Simulation summary

Experiment gives O4SSr (Pnma) a volume of 12.78 Å³/atom (diffraction). We ran r2SCAN on O4SSr (I4_1/amd, tetragonal) and found that its mean atomic volume is 14.0 Å3/atom.
In experiments on MoO4Pb (I41/a), the volume is 14.90 Å³/atom (diffraction). We ran PBE on scheelite-type MoO4Pb and found that its mean atomic volume is 15.6 Å3/atom.
We ran r2SCAN on Fe4N3 (iron nitride) (R-3m, rhombohedral) and found that its mean atomic volume is 10.8 Å3/atom.
In experiments on SiO2 (P3121), the volume is 12.56 Å³/atom (diffraction). We ran PBE on SiO2 (Aea2) and found that its mean atomic volume is 13.0 Å3/atom.
When Y3Ge (yttrium germanide) (Cmcm, orthorhombic) is calculated with r2SCAN, the mean atomic volume is 28.6 Å3/atom.
As measured, Ag2PS3 (P212121) has a volume of 20.21 Å³/atom (diffraction). We ran r²SCANh on Ag2PS3 (C2/m, monoclinic) and found that its mean atomic volume is 21.8 Å3/atom.
When intermetallic Ti3Nb5 (Im-3m, cubic) is calculated with PBE, the mean atomic volume is 17.6 Å3/atom.
We ran r2SCAN on Dy2SiTe (Fd-3m) and found that its mean atomic volume is 27.3 Å3/atom.
When GdTi3Te6 (C2/m) is calculated with r²SCAN+rVV10, the mean atomic volume is 28.7 Å3/atom.
We ran r2SCAN on YbMnS2 (ytterbium manganese sulfide) (R-3m, rhombohedral) and found that its mean atomic volume is 19.5 Å3/atom.
When intermetallic SrCdBi (P-6m2, hexagonal) is calculated with r2SCAN, the mean atomic volume is 33.4 Å3/atom.
We ran r2SCAN on intermetallic LiCa2Pt2 (Immm, orthorhombic) and found that its mean atomic volume is 20.8 Å3/atom.